Calculated properties

ordered GeSe0.5Te0.5, 2D sheet, +3% uniaxial strain along a shortest lattice vector, other dimensions held
functional: DFT-LDA
remark: doubtful
electron affinity χ: 4.0 eV

orthorhombic Na2HgBr4 (space group Cmmm)
functional: r2SCAN+D3(BJ)
remark: doubtful: it includes the strain energy of another functional's geometry
formation enthalpy: -1.4 eV per atom

La2MnZnAs2S2 (space group P-4m2), +1% biaxial strain in the (100) plane, other dimensions held
functional: MVS
highest spin moment of any atom: 4.153 μ_B

rhombohedral BaLaBiZrO6 (space group R3)
functional: r2SCANh
calculated E_gap: 4.4 eV

triclinic Hg6TeSe5 (space group P1), on the lattice of Cd6TeSe5
functional: DFT (PBEsol)
calculated E_gap: 0.4 eV

TiO (space group P-62m), -0.75% biaxial strain in the (0001) plane
functional: DFT (PBEsol)
calculated E_gap: 0.0 eV

AlB2-type ZrB2 (space group P6/mmm), +1% uniaxial strain along [0001]
functional: DFT-LDA
DOS near EF (about ±0.2 eV): 0.104 states/eV per atom
strain energy: 1.117 meV atom⁻¹
stress along the uniaxial loading direction (positive for tension): 4.100 GPa

β-GaSe (space group P6_3/mmc)
functional: HSE06+D3
calculated E_gap: 1.9 eV
experiment: band gap 2.0 eV

monoclinic CuTiS3 (space group P2_1/m)
functional: r2SCAN+rVV10
atomic volume: 19 Å³ per atom

PdSe (space group P63mc)
functional: HSE06 hybrid DFT
calculated E_gap: 0.0 eV
experiment: PdSe (P42/m): band gap 0.2 eV (thermal gap)

orthorhombic TaZr2C (space group Cmmm), on the lattice of TaTi2C
functional: PET-OMat-S (machine-learned potential)
isotropic shear modulus μ (Hill approximation): 69.98 GPa
polycrystalline Young's modulus (Hill): 193.3 GPa
Hill-averaged Poisson ratio: 0.381
longitudinal wave speed cL in a polycrystal: 5.824 km s⁻¹
S-wave velocity of the polycrystalline material: 2.551 km s⁻¹
Debye temperature from elastic constants: 351.8 K

tetragonal TiCoAl2 (space group P4/mmm)
functional: r2SCAN meta-GGA
formation enthalpy: -0.5 eV per atom

trigonal Bi2Sb4SeTe8 (space group P3m1), +2.25% shear strain between [1-100] and [11-20]
functional: PET-OMat-S+D3(BJ) (machine-learned potential)
strain energy: 1.001 meV atom⁻¹
τ: 0.463 GPa

orthorhombic Mo2IrCo2Pt3 (space group Pmm2)
functional: r2SCAN meta-GGA
lattice constant a: 2.704 Å
unit cell dimension b: 4.377 Å
lattice constant c: 9.633 Å
volumetric mass density: 15.84 g/cm3
average nearest-neighbor distance ⟨dNN⟩: 2.682 Å

monoclinic SrLaAgSe3 (space group C2/m), -0.75% biaxial strain in the (010) plane
functional: r2SCAN meta-GGA
calculated E_gap: 1.3 eV

LiIrSe2 (space group P-3m1), at 4 GPa
functional: DFT (PBEsol)
single-crystal elastic constant C33: 91.45 GPa
single-crystal elastic constant C44: 47.97 GPa
Hill-averaged Poisson ratio: 0.259
longitudinal wave speed cL in a polycrystal: 4.166 km s⁻¹
S-wave velocity of the polycrystalline material: 2.375 km s⁻¹
Debye temperature from elastic constants: 307.5 K

monoclinic Ag2HgSiSe3Te (space group Cm), +0.75% biaxial strain in the (010) plane
functional: HSE06 hybrid DFT
calculated E_gap: 0.8 eV

rhombohedral Sb2Te3 (space group R-3m), +1.5% biaxial strain in the (10-10) plane
functional: r2SCAN+D3(BJ)
atomic volume: 32 Å³ per atom

orthorhombic SrTaNO2 (space group Ima2), -3% biaxial strain in the (001) plane
functional: r2SCAN meta-GGA
calculated E_gap: 1.3 eV
experiment: unstrained SrTaNO2 (perovskite, I4/mcm): optical gap 2.1 eV (powder, from absorption onset wavelength, diffuse reflectance)

orthorhombic CoPd4NiSn2 (space group Amm2)
functional: MACE-MPA-0 (machine-learned potential)
bulk elastic modulus: 139 GPa

tetragonal Cu2HgSnS4 (space group I-42m), at 8 GPa
functional: MS1
strong-absorption edge at α = 10 × 10⁴ cm⁻¹: 1.556 eV
optical reflectance for 589 nm light: 27.54 %
refractive index n (λ = 589 nm): 2.863
extinction coefficient at 589 nm: 0.939
refractive index n (λ = 193 nm): 2.139
extinction coefficient at 193 nm: 1.565

IrGe2 (space group Fm-3m)
functional: LAK
DOS near EF (about ±0.2 eV): 0.405 states/eV per atom
Fermi velocity averaged over the Fermi surface: 7.512 10⁵ m/s

trigonal ordered MoS0.5Se1.5 (space group P3m1)
functional: GFN1-xTB (tight binding)
remark: doubtful: it relaxed to a cell whose proportions differ from the given one's by over 8%
atomic volume: 20 Å³ per atom

tetragonal AgAl6Sn (space group P4/mmm)
functional: DFT (PBEsol)
remark: doubtful
DOS near EF (about ±0.2 eV): 0.436 states/eV per atom